First-principles data

Q: What does HSE06@PBE give for zinc-blende AlP in F-43m, cubic (-1.2% biaxial strain in the (001) plane)?
A: The theoretical E<sub>g</sub>^dir is 4.230 eV.
In experiments on unstrained AlP (F-43m), the smallest direct gap is 3.62 eV (experimental value from Madelung's handbook).

Q: What does DFT-LDA give for TiCoAs in F-43m, cubic (on the lattice of TiCoSb)?
A: The theoretical E<sub>g</sub>^dir is 1.748 eV.

Q: What does HSEsol give for AlBPSb in P3m1, trigonal (on the lattice of GaBPSb)?
A: The theoretical E<sub>g</sub>^dir is 1.873 eV.

Q: What does PBE0@PBE give for zinc-blende BeTe (at 4 GPa)?
A: The theoretical E<sub>g</sub>^dir is 5.055 eV.
In experiments on BeTe (F-43m) at ambient pressure, the smallest direct gap is 4.1 eV (298 K).

Task: estimate the B3LYP result for α-GeTe in R3m, rhombohedral.
Answer: theoretical E<sub>g</sub>^dir 1.599 eV

Task: estimate the PBE0@PBE result for MgZnSSe in P3m1 (-1.5% biaxial strain in the (0001) plane, other dimensions held).
Answer: theoretical E<sub>g</sub>^dir 3.547 eV

Task: estimate the GW (G₀W₀@PBE) result for LiBaAs in P6<sub>3</sub>/mmc, hexagonal.
Answer: theoretical E<sub>g</sub>^dir 1.398 eV

Task: estimate the GW (G₀W₀@PBEsol) result for ordered In<sub>0.5</sub>Al<sub>0.5</sub>P in P-4m2, tetragonal (+2.4% biaxial strain in the (100) plane, other dimensions held).
Answer: theoretical E<sub>g</sub>^dir 1.969 eV
Experiment gives In0.5Al0.5P (alloy, F-43m) a smallest direct gap of 2.69 eV (film, 5 K).

Q: What does PW91 give for Sr2HgN2 in I4/mmm?
A: The theoretical E<sub>g</sub>^dir is 1.050 eV.

Q: What does r2SCAN+D3(BJ) give for CaBe<sub>2</sub>P<sub>2</sub> in P-3m1, trigonal?
A: The theoretical E<sub>g</sub>^dir is 1.733 eV.

Q: What does vdW-DF-C09 give for zinc-blende CdSe in F-43m, cubic?
A: The theoretical E<sub>g</sub>^dir is 0.596 eV.
In experiments on it, the band gap is 1.7 eV (sphalerite, 300 K, direct).

Q: What does HSE06@PBE give for magnesite (MgCO<sub>3</sub>)?
A: The theoretical E<sub>g</sub>^dir is 7.696 eV.

Q: What does HSE06@PBE give for rutile ZnF<sub>2</sub> (+1% biaxial strain in the (001) plane)?
A: The theoretical E<sub>g</sub>^dir is 6.115 eV.
In experiments on unstrained ZnF2 (P42/mnm), the band gap is 7.0 eV.

Q: What does GFN1-xTB (tight binding) give for cubic BAs in F-43m (-1.2% biaxial strain in the (111) plane)?
A: The theoretical E<sub>g</sub>^dir is 3.282 eV.
In experiments on unstrained BAs (zinc blende, F-43m), the smallest direct gap is 4.12 eV (300 K, spectroscopic ellipsometry).

Q: What does GW (G₀W₀@PBE) give for In<sub>2</sub>GaN<sub>3</sub> in P-3m1, trigonal?
A: The theoretical E<sub>g</sub>^dir is 1.195 eV.

Task: estimate the DFT (PBEsol) result for Cs2Sb2Al2O7 in P-3m1.
Answer: theoretical E<sub>g</sub>^dir 3.601 eV

Q: What does DFT-LDA give for ordered Sn<sub>0.125</sub>Si<sub>0.875</sub> in P-4m2, tetragonal?
A: The theoretical E<sub>g</sub>^dir is 0.240 eV.

Q: What does PBE0@PBE give for ordered Mg<sub>0.5</sub>Cd<sub>0.5</sub>Se in R-3m, rhombohedral (on the lattice of MgZnSe2)?
A: The theoretical E<sub>g</sub>^dir is 2.439 eV.

Task: estimate the HSE06@PBE result for zinc-blende AlAs in F-43m, cubic (on the lattice of GaAs).
Answer: theoretical E<sub>g</sub>^dir 2.854 eV
When unstrained AlAs (F-43m) is measured, the smallest direct gap is 3.13 eV.

Q: What does GW (G₀W₀@PBEsol) give for 2H-AlN (+1% biaxial strain in the (0001) plane)?
A: The theoretical E<sub>g</sub>^dir is 5.733 eV.
In the lab, unstrained AlN (P63mc) shows a band gap of 6.1 eV.

Q: What does DFT (PBEsol) give for TiNiGe in F-43m, cubic (on the lattice of TiPtGe)?
A: The theoretical E<sub>g</sub>^dir is 1.216 eV.

Task: estimate the GW (G₀W₀@PBEsol) result for wurtzite BeS in P6<sub>3</sub>mc, hexagonal.
Answer: theoretical E<sub>g</sub>^dir 6.598 eV

Task: estimate the GW (G₀W₀@PBEsol) result for antifluorite Na2Se in Fm-3m (at 1 GPa).
Answer: theoretical E<sub>g</sub>^dir 3.782 eV

Q: What does HSE06@PBE give for B1 MgO (+2.4% biaxial strain in the (001) plane)?
A: The theoretical E<sub>g</sub>^dir is 6.074 eV.
When unstrained MgO (rock-salt, Fm-3m) is measured, the band gap is 7.8 eV (approximate).

Q: What does hybrid DFT (HSE06) give for MgGeN2 in P3m1 (+1.6% biaxial strain in the (0001) plane, other dimensions held)?
A: The theoretical E<sub>g</sub>^dir is 1.220 eV.
Experimentally, MgGeN2 (Pna21) has a band gap of 4.28 eV (film, optical transmittance).

Q: What does HSE06+D3(BJ) give for CdBeSSe in P3m1, trigonal?
A: The theoretical E<sub>g</sub>^dir is 2.045 eV.

Task: estimate the GW (G₀W₀@PBE) result for ordered Ge<sub>0.5</sub>Si<sub>0.5</sub>C in P-4m2, tetragonal.
Answer: theoretical E<sub>g</sub>^dir 2.583 eV

Task: estimate the PBE+D2 result for zinc-blende ZnS in F-43m (-1% biaxial strain in the (001) plane).
Answer: theoretical E<sub>g</sub>^dir 2.231 eV
Experiment gives unstrained ZnS (zinc blende, F-43m) a band gap of 3.68 eV (direct, bulk).

Task: estimate the DFT (PBE) result for Ge3Si in P-4m2.
Answer: theoretical E<sub>g</sub>^dir 0.410 eV

Q: What does DFT-LDA give for wurtzite BP in P6<sub>3</sub>mc, hexagonal?
A: The theoretical E<sub>g</sub>^dir is 2.718 eV.
When BP (F-43m) is measured, the smallest direct gap is 4.25 eV (film, photo- and electroreflectance).

Task: estimate the PBEsol0 result for ordered Sn<sub>0.25</sub>Si<sub>0.75</sub> in P3m1, trigonal.
Answer: theoretical E<sub>g</sub>^dir 1.246 eV

Q: What does HSE06@PBE give for CsAu in Pm-3m, cubic (-1.2% biaxial strain in the (110) plane)?
A: The theoretical E<sub>g</sub>^dir is 1.391 eV.